Computed values

Compound	Symmetry	experimental value	Theory	Cell volume per atom [A^3/atom]
Mg<sub>3</sub>ZnSi<sub>4</sub>N<sub>8</sub>	R-3m	-	SevenNet-l3i5 (machine-learned potential)	9
cubic perovskite RbMgH<sub>3</sub>	-	-	DFT (LDA)	13
InGaPAs	Pmn2<sub>1</sub>	-	SevenNet-l3i5+D3(BJ) (machine-learned potential)	24
ordered Ta<sub>0.5</sub>Nb<sub>0.5</sub>C	P4/mmm	-	DFT-PBEsol	11
Hg2ZnTe3	Imm2	-	MACE-MPA-0 (machine-learned potential)	34
titanium tantalum silicide TiTaSi<sub>4</sub>	P2<sub>1</sub>/m	-	WC	14
tantalum tungsten nitride TaWN<sub>2</sub>	Pmm2	-	DFT-PBE	11
Co-Cu-Au-In compound Co<sub>2</sub>CuAu<sub>3</sub>In<sub>6</sub>	P2/m	-	DFT-PBEsol	20
rocksalt LiCl	Fm-3m	volume 17.00 Å³/atom (diffraction)	DFT-PBE	17
sodium yttrium copper sulfide NaY<sub>2</sub>CuS<sub>4</sub>	Cmcm	-	PET-OMAD-S (machine-learned potential)	21
titanium hafnium tin sulfide Ti<sub>2</sub>HfSnS<sub>8</sub>	C222	-	DFT-PBE	24
lithium carbide LiC<sub>6</sub>	P6/mmm	-	MACE-MPA-0 (machine-learned potential)	9
ordered GaTe<sub>0.5</sub>Se<sub>0.5</sub>	R3m	-	PET-OMat-S+D3(BJ) (machine-learned potential)	27
monoclinic In<sub>2</sub>Ge<sub>2</sub>O<sub>7</sub>	-	volume 12.73 Å³/atom (300 K, diffraction)	DFT-PBE	13
nickel silicide Ni<sub>2</sub>Si	Pnma	volume 10.92 Å³/atom (diffraction)	MACE-MPA-0 (machine-learned potential)	11
Ga<sub>2</sub>NP	R3m	-	DFT (r2SCAN)	16
N-phase NaNbO<sub>3</sub>	-	volume 11.93 Å³/atom (84 K, diffraction)	DFT (LDA)	12
In4AlAs4Sb	I-4	-	PBEsol+D3	28
GaBNP	R3m	-	PET-OMAD-S+D3(BJ) (machine-learned potential)	11
Cd2AsBr	R3m	-	PBE+D3(BJ)	31
sodium bismuth oxide Na<sub>3</sub>BiO<sub>4</sub>	P2/c	volume 13.08 Å³/atom (diffraction)	DFT-PBE	14
In<sub>2</sub>NP	P3m1	-	DFT (r2SCAN)	20
scandium tantalum oxide Sc<sub>3</sub>TaO<sub>7</sub>	C222<sub>1</sub>	-	DFT (r2SCAN)	12
cesium scandium molybdenum oxide CsScMo<sub>2</sub>O<sub>8</sub>	P-3m1	-	MACE-MPA-0 (machine-learned potential)	21
SnSi<sub>2</sub>S<sub>5</sub>O	P1	-	PBE+D3	22
monoclinic HfO<sub>2</sub>	-	volume 11.53 Å³/atom (diffraction)	DFT-PBE	12
B2 Mo<sub>0.5</sub>W<sub>0.5</sub>	Pm-3m	-	SCAN	16
MgZnGa<sub>3</sub>AlO<sub>8</sub>	R3m	-	SevenNet-l3i5+D3(BJ) (machine-learned potential)	10
ordered Mg<sub>0.5</sub>Cd<sub>0.5</sub>Cl<sub>2</sub>	C2/m	-	SevenNet-l3i5+D3(BJ) (machine-learned potential)	24
titanium chloride TiCl<sub>4</sub>	P2/c	TiCl4 (P21/c): volume 29.62 Å³/atom (150 K, diffraction)	PET-MAD-S 1.6+D3(BJ) (machine-learned potential)	25
chalcopyrite AgGaS<sub>2</sub>	-	volume 21.30 Å³/atom (diffraction)	DFT (r2SCAN)	21
Si<sub>2</sub>N<sub>2</sub>O	Cmc2<sub>1</sub>	volume 11.82 Å³/atom (diffraction)	MACE-MPA-0 (machine-learned potential)	12